## AuHO2, sheet, uniaxial strain of -0.75% parallel to the shortest primitive vector
DFT-LDA results
calculated lowest direct bandgap: 1.690 eV

## SnVS4 in P-3m1, #164
DFT-LDA results
magnetic moment: 0.2 μ_B/atom

## Ba3Ti2SnO9 in Cmmm, +1% biaxial strain in the (001) plane
GGA-PBE results
orientationally averaged effective hole mass (harmonic average): 1.233 mₑ
strain energy per atom: 2.233 meV per atom
average in-plane stress (tensile positive): 2.800 GPa

## AlGaIn2P4 in Pmm2, #25
PET-OMAD-S (machine-learned potential) results
lowest zone-center optical phonon frequency (negative if imaginary): 60.86 cm-1

## KNaGeAs2 in Ima2, -0.5% biaxial strain in the (001) plane
HSE06@PBE results
calculated lowest direct bandgap: 1.380 eV

## TiTaSi2 in R-3m, #166
GGA-PBE results
DOS within ~0.2 eV of E_F: 0.606 states/eV per atom
mean Fermi velocity ⟨v_F⟩: 4.121 10⁵ m/s

## fluorite-type purple gold, uniaxial [001] strain of +0.75%
GGA-PBEsol results
mean atomic volume: 18 Å³ per atom
experiment: unstrained AuAl2 (Fm-3m): volume 18.00 Å³/atom (diffraction)

## GaTi6As in P-6m2, #187, -1% isotropic strain within the (0001) plane
SevenNet-l3i5 (machine-learned potential) results
strain energy per atom: 1.756 meV per atom
average in-plane stress (tensile positive): -1.819 GPa

## BaZrPt4 in F-43m
GGA-PBE results
calculated band-gap energy: 0.0 eV

## Fe4S3Te in P4mm, #99, +3% biaxial strain parallel to (001), zero out-of-plane strain
PBE+D3(BJ) results
remark: doubtful
mean nearest-neighbour distance: 2.208 Å
smallest first-neighbour distance of tellurium: 2.481 Å
maximum first-shell bond length around tellurium: 2.481 Å

## Al2In5PAs6 in Imm2, #44
PET-OMat-S+D3(BJ) (machine-learned potential) results
formation energy: -0.2 eV/atom

## GaSc2Y3N6 in P2/m, #10
PET-OMat-S (machine-learned potential) results
remark: without LO-TO splitting
ω_max(Γ): 617 cm-1

## ZrHfCl6 in P312, #149, pressure: 1.5 GPa
PBE+D3(BJ) results
calculated band-gap energy: 0.0 eV

## Fe2Ni3Zn in P4/mmm
GGA-PBEsol results
calculated band-gap energy: 0.0 eV

## LiGaSSe in P-6m2
optB88-vdW results
remark: doubtful: it includes the strain energy of another functional's geometry
formation energy: -0.5 eV/atom

## 2H-SiC in P63mc, started as wurtzite
PBE0 results
calculated lowest direct bandgap: 5.825 eV
experiment: SiC (3C, F-43m): smallest direct gap 6.0 eV (298 K)

## Cd3Zn2S3Se2 in R3m, -4.5% uniaxial strain along [1-100], other dimensions held
GGA-PBEsol results
orientationally averaged effective hole mass (harmonic average): 0.261 mₑ
strain energy per atom: 15.73 meV per atom
applied uniaxial stress (σ > 0 for tension): -4.488 GPa

## IrMoSi in F-43m, #216, lattice parameters set to MoCoSi values
PET-OMat-S (machine-learned potential) results
remark: without LO-TO splitting
ω_max(Γ): 390 cm-1

## MgGeO2 in P4mm, #99, pressure: 6 GPa
rev-vdW-DF2 results
mean atomic volume: 12 Å³ per atom

## Zn2Cd3MgTe6 in P3m1, #156, +2% isotropic strain within the (0001) plane
SevenNet-l3i5+D3(BJ) (machine-learned potential) results
strain energy per atom: 5.489 meV per atom
average in-plane stress (tensile positive): 1.320 GPa

## SrZrO3 (strontium zirconium oxide) in Amm2, #38, pressure: 1.5 GPa
GGA-PBEsol results
cell parameter a: 4.103 Å
b: 5.805 Å
c-axis lattice parameter: 5.858 Å
density ρ: 5.400 g/cm^3
mean nearest-neighbour distance: 2.145 Å
mean Sr-site bond distance (CN = 5): 2.720 Å
experiment: SrZrO3 (Pnma) at ambient pressure: density 5.48 g/cm³

## Ni9Fe2Mn in P4/mmm, #123, +2.25% biaxial strain parallel to (001), zero out-of-plane strain
MEAM (force field) results
strain energy per atom: 13.48 meV per atom
average in-plane stress (tensile positive): 8.067 GPa

## Bi2S3 (bismuth trisulfide), sheet, both in-plane lattice constants changed by +1%
DFT-LDA results
IP: 6.5 eV

## Co3Ni in P2/m, +0.5% uniaxial strain along [001]
GGA-PBEsol results
cell parameter a: 4.256 Å
b: 2.447 Å
c-axis lattice parameter: 7.969 Å
density ρ: 9.426 g/cm^3
mean nearest-neighbour distance: 2.429 Å
smallest first-neighbour distance of nickel: 2.436 Å